Calculated properties

perovskite lanthanum indate, uniaxial strain ε = -0.75% along [100] by DFT (PBEsol) -> static k value 26.4 [measured: unstrained LaInO3 (orthorhombic perovskite, Pnma): static permittivity = 23.7 (single crystal)]
SnAlO3 (P-31m) by DFT (PBEsol) -> static k value 10.5